Simulation summary

DFT (r2SCAN) predicts that HgAs2 (space group I4122) has an electronic density of states near the Fermi level (within about 0.4 eV) of 0.151 states/eV per atom.

DFT (PBE) predicts that AlPtSr (space group No. 187) has an electronic density of states near the Fermi level (within about 0.4 eV) of 0.605 states/eV per atom.

PW91 predicts that PtIrCo (space group P3m1) (remark: not the ground state) has an electronic density of states near the Fermi level (within about 0.4 eV) of 1.287 states/eV per atom, a spin polarization P close to the Fermi level of -9.14 % and a highest spin magnetic moment among all atomic sites of 1.544 Bohr magnetons.

r2SCAN+rVV10 predicts that FeMnNiPt (space group No. 99) has an electronic density of states near the Fermi level (within about 0.4 eV) of 0.569 states/eV per atom, a spin polarization P close to the Fermi level of -45.73 % and a highest spin magnetic moment among all atomic sites of 3.742 Bohr magnetons.

DFT (PBE) gives fcc Pt an electronic density of states near the Fermi level (within about 0.4 eV) of 1.553 states/eV per atom.

DFT-LDA gives SSeTi2 (space group No. 26) (1/1 superlattice) (remark: doubtful: the average over energy may be far from the value at the Fermi level itself, and can even change the other way) an electronic density of states near the Fermi level (within about 0.4 eV) of 0.594 states/eV per atom.

DFT (PBEsol) predicts that CHf4N (space group No. 119) has an electronic density of states near the Fermi level (within about 0.4 eV) of 0.448 states/eV per atom.

DFT (r2SCAN) gives ZrTaMo (space group Cmmm) (1 + 1 superlattice) an electronic density of states near the Fermi level (within about 0.4 eV) of 1.084 states/eV per atom.

WC gives Nb2CN (space group R-3m) an electronic density of states near the Fermi level (within about 0.4 eV) of 0.455 states/eV per atom.

DFT (PBE) predicts that face-centered cubic Rh has an electronic density of states near the Fermi level (within about 0.4 eV) of 1.439 states/eV per atom, an intraband plasma frequency ωp (isotropic average) of 9.868 eV and a bulk resistivity × MFP, directional mean of 3.275 10⁻¹⁶ Ω m². Experimentally, Rh (Fm-3m) has a plasma energy of 5.19 eV (from infrared Drude fit, optical). Experimentally, Rh (Fm-3m) has a product of resistivity and mean free path of 4.5 10⁻¹⁶ Ω m² (film, by Fuchs' model, Fuchs-Sondheimer fit of resistivity against thickness).

SCAN predicts that IrMo6Pt (space group No. 200) (1/1 superlattice) has an electronic density of states near the Fermi level (within about 0.4 eV) of 1.079 states/eV per atom.

DFT-LDA gives GePbSi2Ti4 (space group No. 47) (1/1 superlattice) (remark: doubtful: the cell's symmetry or starting geometry may have kept it from a lower structure) an electronic density of states near the Fermi level (within about 0.4 eV) of 0.677 states/eV per atom.